{"formula": "RbOH·2H2O", "sg": "Pmm2, #25", "xc": "r2SCAN+rVV10", "formation energy [eV/atom]": -1.21, "measured": "RbOH(H2O)2 (phase not stated): formation enthalpy -250.8 kcal/mol (298 K)"}
{"formula": "barium neodymium niobate", "sg": "C2/m, #12", "xc": "r2SCAN", "formation energy [eV/atom]": -3.31}
{"formula": "NiVSiO5", "sg": "Cc", "xc": "r2SCAN+U", "formation energy [eV/atom]": -2.37}
{"formula": "Sr2Lu6O11", "sg": "Cmcm, #63", "xc": "HSE06", "formation energy [eV/atom]": -3.38}
{"formula": "LiMoF4", "sg": "P21/c, #14", "xc": "r2SCAN+U", "formation energy [eV/atom]": -2.91}
{"formula": "CeIr2ZnSi", "sg": "P4/nmm, #129", "xc": "PBE", "formation energy [eV/atom]": -0.85}
{"formula": "Ba3Nb2O8", "sg": "Cm, #8", "xc": "r2SCAN+rVV10", "formation energy [eV/atom]": -3.21}
{"formula": "calcium superoxide", "sg": "I41/amd, #141", "xc": "r2SCAN", "formation energy [eV/atom]": -1.18}
{"formula": "KReO3", "sg": "Pm-3m, #221", "xc": "PBE", "formation energy [eV/atom]": -1.70}
{"formula": "BOF", "sg": "I-4", "xc": "r2SCAN0", "formation energy [eV/atom]": -2.81, "measured": "B3O3F3 (phase not stated): formation enthalpy -2454 kJ/mol (298.15 K, solution calorimetry)"}
{"formula": "LiMg2AlTe4", "sg": "Pc, #7", "xc": "HSEsol", "formation energy [eV/atom]": -0.92}
{"formula": "ZnAl2GeP4", "sg": "P-42m, #111", "xc": "r2SCANh", "formation energy [eV/atom]": -0.51}
{"formula": "NdPb4Sb4", "sg": "P-3m1, #164", "xc": "r2SCAN+rVV10", "formation energy [eV/atom]": -0.32}
{"formula": "MnFeGa", "sg": "P63/mmc", "xc": "r2SCAN", "formation energy [eV/atom]": -0.10}
{"formula": "La3HfAs5", "sg": "P63/mcm, #193", "case": "spin-restricted", "xc": "r2SCAN", "formation energy [eV/atom]": -1.47}
{"formula": "rhombohedral potassium niobate", "xc": "r2SCAN", "formation energy [eV/atom]": -2.78, "measured": "KNbO3 (orthorhombic perovskite, Amm2): formation enthalpy -1336 kJ/mol (powder, 298 K, oxide melt solution calorimetry with thermochemical cycle)"}